{"formula": "rock-salt TiN", "sg": "Fm-3m", "xc": "PBEsol", "single-crystal elastic constant C44 [GPa]": 171.7, "Poisson's ratio νH in the Hill approximation": 0.227, "vL (polycrystal) [km s⁻¹]": 10.16, "transverse sound velocity vt of the polycrystalline aggregate [km s⁻¹]": 6.039, "elastic Debye temperature θD [K]": 946.9, "experimental value": "C44 163 GPa (cubic), Poisson's ratio 0.25, longitudinal speed of sound 9.4 km/s (Brillouin scattering), transverse speed of sound 5.72 km/s (Brillouin scattering), Debye temperature 636 K (B1, calorimetric, computed per mole of metal atoms, not per mole of all atoms, low-temperature specific heat)"}
{"formula": "GaAlO3", "sg": "R3c", "case": "+1% biaxial strain in the (0001) plane, other dimensions held", "xc": "HSE06@PBE", "calculated minimum direct band gap [eV]": 5.825, "experimental value": "GaAlO3 (alloy, R-3c): band gap 6.45 eV (film, XPS energy-loss onset)"}
{"formula": "LuVHg", "sg": "#107", "xc": "PBEsol", "remark": "not the ground state", "formation energy from the elements [eV/atom]": 0.1}
{"formula": "NbNBr", "sg": "#31", "xc": "PBEsol", "average DOS within approximately ±0.2 eV of the Fermi level [states/eV per atom]": 0.443}
{"formula": "ZrSiC2", "sg": "#160", "xc": "r²SCAN", "wavenumber of the lowest-lying optical phonon at the Brillouin zone centre (negative if imaginary) [1/cm]": 143.6, "relative permittivity εr (electronic contribution, averaged over directions)": 12.36, "direction-averaged n(0)": 3.515}
{"formula": "ZrHfO4", "sg": "#119", "xc": "MACE-MPA-0+D3(BJ) (machine-learned potential)", "formation energy from the elements [eV/atom]": -3.6}
{"formula": "Ga2Al3P2As3", "sg": "#160", "xc": "MACE-MPA-0+D3(BJ) (machine-learned potential)", "remark": "without LO-TO splitting", "highest phonon wavenumber at q = 0 (without LO–TO splitting) [1/cm]": 435}
{"formula": "AlCd2", "sg": "#139", "case": "on the lattice of AlAu2", "xc": "PBE+SOC", "average DOS within approximately ±0.2 eV of the Fermi level [states/eV per atom]": 0.376}
{"formula": "InAlAsSb", "sg": "#160", "xc": "PBE", "bulk elastic modulus [GPa]": 48}
{"formula": "InGaSb2", "sg": "#156", "case": "-2% biaxial strain in the (0001) plane", "xc": "PBEsol", "remark": "without LO-TO splitting", "highest phonon wavenumber at q = 0 (without LO–TO splitting) [1/cm]": 213}
{"formula": "HfGe2SiO8", "sg": "#12", "xc": "LDA+U", "calculated minimum direct band gap [eV]": 2.411}
{"formula": "AuSn8Sb", "sg": "#21", "case": "at 2 GPa", "xc": "PBE", "remark": "doubtful", "average DOS within approximately ±0.2 eV of the Fermi level [states/eV per atom]": 0.538}
{"formula": "NiIn2", "sg": "#225", "xc": "PET-OMat-S (machine-learned potential)", "wavenumber of the lowest-lying optical phonon at the Brillouin zone centre (negative if imaginary) [1/cm]": 128.1}
{"formula": "CuSbF2Br2", "sg": "#99", "case": "on the lattice of CuSbF2Cl2", "xc": "PBE+D3(BJ)", "average DOS within approximately ±0.2 eV of the Fermi level [states/eV per atom]": 0.093}
{"formula": "In2SSe2", "sg": "#164", "case": "+1% biaxial strain in the (0001) plane", "xc": "mBJ", "calculated minimum direct band gap [eV]": 1.491}
{"formula": "BiSbTe3", "sg": "R-3m", "case": "+1.5% uniaxial strain along [1-100]", "xc": "PBE+D3(BJ)", "avg. transverse strain εT [%]": -0.493}